Computed values

## Rb₅Ca₂As₃ (space group No. 139)
r2SCAN meta-GGA results
formation energy per atom: -0.73 eV per atom

## CuSn₃O₄ (space group No. 107)
rev-vdW-DF2 results
formation energy per atom: -1.20 eV per atom

## beta-GaS (space group P63/mmc)
r2SCAN meta-GGA results
remark: doubtful: it includes the strain energy of another functional's geometry
formation energy per atom: -0.78 eV per atom
experimental value: formation enthalpy = -209.2 kJ/mol (298.15 K)

## Al₃BP₄ (space group No. 215)
DFT (PBEsol) results
formation energy per atom: -0.39 eV per atom

## Ti₄PdPt₃Sn₃Si (space group No. 160)
DFT (PBEsol) results
formation energy per atom: -0.81 eV per atom

## GeCrTe₃, two-dimensional crystal
DFT (PBEsol) results
formation energy per atom: -0.09 eV per atom

## MnNiCl₂Br₂ (space group No. 12)
rVV10 results
formation energy per atom: -0.91 eV per atom

## Mn₂SiGe (space group No. 4)
DFT (PBEsol) results
formation energy per atom: -0.35 eV per atom

## beta-GaSe, two-dimensional crystal, 1L
PBE+D3(BJ) results
formation energy per atom: -0.50 eV per atom

## GeSiO4 (space group Cmmm)
PBE+D3(BJ) results
remark: doubtful: it includes the strain energy of another functional's geometry
formation energy per atom: -2.15 eV per atom

## lautite (CuAsS)
PBE+D3 results
remark: doubtful: it includes the strain energy of another functional's geometry
formation energy per atom: -0.22 eV per atom
experimental value: formation enthalpy = -64.11 kJ/mol, or -0.2215 eV/atom (298 K, EMF with Cu+ solid electrolyte)

## BiI3 (space group P-31m), sheet, 1 layer
PET-MAD-S 1.6+D3(BJ) (machine-learned potential) results
formation energy per atom: -0.72 eV per atom

## ThGeO4 (space group I41/a)
r2SCAN+D3(BJ)-ATM results
formation energy per atom: -3.05 eV per atom

## Ga₂NAs (space group No. 156)
MACE-MPA-0 (machine-learned potential) results
formation energy per atom: -0.14 eV per atom

## Ca₃La₃CdPb (space group No. 166)
r2SCAN meta-GGA results
formation energy per atom: -0.27 eV per atom

## PbSiO₄ (space group No. 31)
DFT-LDA results
formation energy per atom: -1.94 eV per atom

## Sn₃PbSe₄, two-dimensional crystal
DFT (PBEsol) results
formation energy per atom: -0.37 eV per atom

## Bi₂Sb₆SeSTe₁₀ (space group No. 6)
PBE+D3(BJ) results
formation energy per atom: -0.19 eV per atom

## ZnAsS (space group Pnma)
DFT (PBEsol) results
formation energy per atom: -0.27 eV per atom

## orthorhombic Cu2GeSe3 (space group Imm2)
MACE-MPA-0 (machine-learned potential) results
formation energy per atom: -0.25 eV per atom
experimental value: formation enthalpy = -174.5 kJ/mol (298 K, EMF)

## L12 LaPb3 (space group Pm-3m)
DFT (PBE) results
formation energy per atom: -0.45 eV per atom
experimental value: formation enthalpy = -206 kJ/mol (AuCu3 type, 298 K, calorimetry)

## 2H Cu₃Al martensite
DFT (PBE) results
formation energy per atom: -0.19 eV per atom
experimental value: Cu3Al (phase not stated): formation enthalpy = -16.8 kcal/mol (298 K)

## AlInPAs (space group No. 6)
PET-OMat-S+D3(BJ) (machine-learned potential) results
formation energy per atom: -0.32 eV per atom

## Hf2Ta3C5 (space group I4/mmm)
MACE-MPA-0 (machine-learned potential) results
formation energy per atom: -0.82 eV per atom